Formula, Symmetry, System, measured, Functional, Remark, Result
orthorhombic NiPdPtCo, "Pmmm, No. 47", -, -, PBEsol, -, formation energy from the elements 0.0 eV per atom
monoclinic Ti2WNbO8, "Cm, No. 8", -0.5% biaxial strain in the (001) plane, -, CHGNet 0.3.0 (machine-learned potential), -, "strain-induced change in total energy 0.575 meV/atom; average in-plane normal stress (+ tensile, − compressive) -1.294 GPa"
rhombohedral TaBiBa2O6, "R-3, No. 148", -1% uniaxial strain along [0001], "TaBiBa2O6 (R-3): band gap 3.2 eV (film, 40 nm, optical absorption)", PBE, -, theoretical minimum direct band gap 2.468 eV
AlTaO4, P2/c, -, -, PBEsol, -, relative energy E_rel (reference: Pnc2 structure) -28.97 meV/atom
monoclinic Mg7SeSTe5, "Cm, No. 8", -, -, r²SCAN, -, formation energy from the elements -1.2 eV per atom
hexagonal AgCaGe, "P-62m, No. 189", -, -, PBE, -, volume 22 Å3/atom
NaO3Cl, P21/m, -, NaO3Cl (P213): formation enthalpy -365.8 kJ/mol (298 K), SevenNet-l3i5 (machine-learned potential), doubtful: it relaxed to a cell whose proportions differ from the given one's by over 8%, formation energy from the elements -0.7 eV per atom
monoclinic AlGaIn2N4, "Cm, No. 8", "+2.25% uniaxial strain along [100], other dimensions held", -, BLYP, -, CBM effective mass 0.11 m0
trigonal Sn4C3Ge, "P3m1, No. 156", +0.75% uniaxial strain along [0001], -, LDA, -, theoretical band gap E_g 0.0 eV
trigonal ordered InP0.5As0.5, "P3m1, No. 156", -, -, PBE, -, softest optical mode frequency at q = 0 (negative if unstable) 43.64 cm^-1
monoclinic AlGaMn4B4, "C2/m, No. 12", -, -, WC, doubtful: it includes the strain energy of another functional's geometry, formation energy from the elements -0.4 eV per atom
monoclinic AlIn2PSb2, "C2/m, No. 12", -, -, PBE, -, a 6.146 angstrom; lattice parameter b 5.877 angstrom; c-axis lattice parameter 17.78 angstrom; mass per unit volume 5.499 g cm⁻³; average nearest-neighbor distance 2.668 angstrom; conventional unit-cell parameter β 92.47 °
monoclinic ordered W0.25Mo0.75, "P2/m, No. 10", -, -, TPSS, -, mean density of states in a window of roughly ±0.4 eV centred on E_F 0.600 states/eV per atom
monoclinic Al6TaTi, "C2/m, No. 12", -, -, optB88-vdW, -, mean density of states in a window of roughly ±0.2 eV centred on E_F 0.324 states/eV per atom
cubic NaSb, "F-43m, No. 216", -, "NaSb (monoclinic, P21/c): formation enthalpy -15.8 kcal/mol (298 K)", r²SCAN, -, formation energy from the elements 0.6 eV per atom
orthorhombic ordered Hf0.8Ti0.2B, "Immm, No. 71", -, -, LAK, doubtful: it includes the strain energy of another functional's geometry, formation energy from the elements -0.4 eV per atom
rhombohedral CoMnV2As2, "R3m, No. 160", -, -, PBE, -, mass per unit volume 7.196 g cm⁻³; average nearest-neighbor distance 2.359 angstrom; a 3.920 angstrom; c-axis lattice parameter 19.01 angstrom; average distance from the As site to its 4 nearest neighbors 2.393 angstrom
SiSn, Fm-3m, -, -, LDA, -, aggregate shear-wave velocity V_S 2.160 km s⁻¹; Debye temperature derived from elastic moduli 258.8 K
Ba2BiPbN6, C2/m, on the lattice of Ba2BiPbO6, -, revPBE, -, mean density of states in a window of roughly ±0.2 eV centred on E_F 1.235 states/eV per atom
rock-salt KF, -, -, band gap 10.7 eV (rocksalt), HSE06@PBE, -, theoretical minimum direct band gap 8.901 eV
Ruddlesden-Popper Sr2ZrO4, I4/mmm, +1.6% biaxial strain in the (001) plane, -, PBE, doubtful, CBM effective mass 0.56 m0
GeP, -, "isolated sheet, +1% biaxial strain in its plane", -, PET-OMAD-S (machine-learned potential), -, strain-induced change in total energy 1.636 meV/atom; mean normal membrane stress (tension positive) 0.879 N/m
Sr2ZrHfO6, P4/mcc, -, -, PBEsol, doubtful, hole conductivity effective mass (directional harmonic mean) 2.606 m0
hexagonal TiIn2CoN4, "P-6m2, No. 187", -, -, PBEsol, -, volume 13 Å3/atom
K5AgSe3, P-62m, -, -, LDA, -, formation energy from the elements -0.9 eV per atom
ordered In0.5Ga0.5S, -, isolated sheet, -, HSEsol, -, theoretical band gap E_g 2.7 eV
Y3GeN3O2, Fmm2, on the lattice of La3GeN3O2, -, revTPSS, "doubtful: a control may not isolate what it is meant to, or may not be quite as described", hole conductivity effective mass (directional harmonic mean) 1.625 m0
ordered CdS0.5Se0.5, -, "isolated sheet, on the lattice of Sn2SSe", -, WC, -, softest optical mode frequency at q = 0 (negative if unstable) -107.9 cm^-1
orthorhombic LiC, "Immm, No. 71", -2% biaxial strain in the (001) plane, -, MACE-MPA-0 (machine-learned potential), -, "strain-induced change in total energy 4.432 meV/atom; average in-plane normal stress (+ tensile, − compressive) -3.067 GPa"
KAgCl2, P-3m1, -, -, PW91, -, bulk modulus 29 GPa
hexagonal BiBr3, "P6_322, No. 182", -3% biaxial strain in the (0001) plane, -, rev-vdW-DF2, -, theoretical band gap E_g 1.9 eV
orthorhombic Nb2O5, "Cmmm, No. 65", +2.4% uniaxial strain along [100], -, PBE, -, first-shell Nb bond distance (max.) 2.216 angstrom; ⟨ε_⊥⟩ -0.712 %